Simulation summary

At the PET-OMAD-S (machine-learned potential) level, trigonal ordered In0.5Ga1.5BSb3 in P3m1 shows an elastic stiffness constant C44 of 24.35 GPa, a νH of 0.288, a theoretical Vickers hardness (Hv, empirical model) of 4.227 GPa, a polycrystalline P-wave velocity of 4.014 km/s, a transverse acoustic velocity vT in polycrystalline form of 2.190 km/s and a θD from the mean sound velocity of 247.0 K.
According to DFT-PBE, TaRu2Al in P4/mmm (+1.5% shear strain between [100] and [001]) has a DOS within ~0.2 eV of EF of 0.235 states/eV per atom and a ⟨vF⟩ of 4.596 10⁵ m/s.
According to SevenNet-0 (machine-learned potential), rhombohedral TlAg3O2 in R-3m (external pressure of 7.5 GPa) has a volume per atom of 18.1 Å³ per atom.
According to DFT-PBE, orthorhombic Ru3Ni in Pmmm (+2% (001) biaxial strain, out-of-plane dimension fixed) has a DOS within ~0.2 eV of EF of 1.260 states/eV per atom, a ⟨vF⟩ of 3.661 10⁵ m/s, a strain energy of 21.25 meV/atom and an average of the two in-plane principal stresses (tension taken as positive) of 11.94 GPa.
In the lab, unstrained Fe0.5Ni0.5 (alloy, Fm-3m) shows an ordered moment of 2.6 μB (for Fe, neutron diffraction and magnetometry). According to DFT (LDA), orthorhombic NiFe in Pmmn (+1% (001) biaxial strain) has a DOS within ~0.2 eV of EF of 0.940 states/eV per atom, a ⟨vF⟩ of 2.719 10⁵ m/s, a spin polarisation in the vicinity of the Fermi level of -50.23 % and a largest local magnetic moment (spin contribution) of 2.507 μ_B.
At the DFT-PBEsol level, monoclinic HfTa2Nb3C6 in Cm (+1.5% (100) biaxial strain) shows a lattice constant a of 16.30 angstrom, a unit-cell edge length b of 3.207 angstrom, a lattice parameter c of 5.558 angstrom, a crystal density of 10.84 g cm⁻³, an average nearest-neighbour interatomic distance of 2.235 angstrom and a shortest bond length from Ta to its first coordination sphere of 2.223 angstrom.
According to DFT-PBE, monoclinic ordered Ta0.25Nb0.75Sb in Cm has a volume per atom of 21.4 Å³ per atom.
At the PET-MAD-S 1.6 (machine-learned potential) level, rhombohedral Sn2Si2CGe3 in R3m shows a volume per atom of 21.6 Å³ per atom.
At the AM05 level, B2 SiRu (+1.6% (001) biaxial strain) shows a volume per atom of 12.6 Å³ per atom.
At the BLYP level, orthorhombic TiNiGe in Pnma shows a volume per atom of 14.7 Å³ per atom.
At the DFT (LDA) level, orthorhombic Co2Pt3PdNi2 in Pmm2 shows a DOS within ~0.2 eV of EF of 1.502 states/eV per atom, a spin polarisation in the vicinity of the Fermi level of -64.93 % and a largest local magnetic moment (spin contribution) of 1.881 μ_B.
At the DFT-PBE level, triclinic YScNb2O8 in P1 ([010] axis strained uniaxially by -0.5%) shows a lattice constant a of 5.153 angstrom, a unit-cell edge length b of 5.124 angstrom, a lattice parameter c of 5.382 angstrom, a crystal density of 5.288 g cm⁻³, an average nearest-neighbour interatomic distance of 2.013 angstrom and a shortest bond length from Y to its first coordination sphere of 2.198 angstrom.
At the DFT-PBEsol level, orthorhombic Sn3Ge2Si in Imm2 shows a computed band gap of 0.00 eV.
According to DFT (LDA), rhombohedral MgZrBi2 in R-3m ([0001] axis strained uniaxially by +1%) has a DOS within ~0.2 eV of EF of 0.468 states/eV per atom and a ⟨vF⟩ of 4.726 10⁵ m/s.
According to SevenNet-l3i5 (machine-learned potential), cubic HfTaW4 in F-43m has a Hill-averaged shear modulus GH of 66.21 GPa, a Hill Young's modulus EH of 182.0 GPa, an elastic stiffness constant C11 of 314.1 GPa, an elastic stiffness constant C12 of 206.0 GPa, an elastic stiffness constant C44 of 75.79 GPa and a νH of 0.375.
At the DFT-r2SCAN level, Sr2GaMnO5F in Pmmm (remark: not the ground state) shows a computed band gap of 0.00 eV.
According to DFT-PBEsol, GeSiO4 in Cmmm (at 3 GPa) has a volume per atom of 8.5 Å³ per atom.
According to DFT-PBE, orthorhombic GaB3Sb4 in Amm2 has a computed band gap of 0.00 eV.
At the HSE06@PBE level, orthorhombic ordered Sn0.5Si0.5O2 in C2221 (+2.4% uniaxial deformation along [100], cell otherwise fixed) shows a computed band gap of 4.72 eV.
According to DFT-PBEsol, spinel Sn3N4 in Fd-3m has an average electron effective mass of 0.09 m_0.
In the lab, Mg0.25Zn0.75O (alloy, wurtzite, P63mc) shows a band gap of 3.8 eV (film, 300 K, optical absorption). According to BLYP+D3, orthorhombic ordered Mg0.25Zn0.75O in Pmm2 (-1.5% (001) biaxial strain) has a computed band gap of 1.40 eV.
According to DFT-HSE06, a 2D slab of CaI2 has an IP of 7.35 eV.
At the PET-OMat-S (machine-learned potential) level, Pb2Ge5Si5 in P3m1 shows an elastic stiffness constant C44 of 27.67 GPa, a νH of 0.263, a polycrystalline P-wave velocity of 4.401 km/s, a transverse acoustic velocity vT in polycrystalline form of 2.496 km/s and a θD from the mean sound velocity of 282.4 K.
According to SevenNet-l3i5+D3(BJ) (machine-learned potential), tetragonal Sr2HfPbO6 in P4/mmm has a formation energy from the elements of -2.59 eV per atom.